1. monoclinic indium sulfide (InS) [C2/m, monoclinic]: SCAN theoretical VBM–CBM gap 1.4 eV; vs experiment: InS (Pnnm): band gap = 1.9 eV (single crystal, 300 K, optical measurements)
2. SnGeSi2O8 [Cmm2], -3% biaxial strain in the (001) plane: LDA theoretical VBM–CBM gap 2.8 eV
3. PbSnO2, sheet, +1.6% biaxial strain in its plane: PBE0@PBE theoretical VBM–CBM gap 3.9 eV
4. zinc blende CdTe: LDA theoretical VBM–CBM gap 0.5 eV; vs experiment: band gap = 1.49 eV (300 K)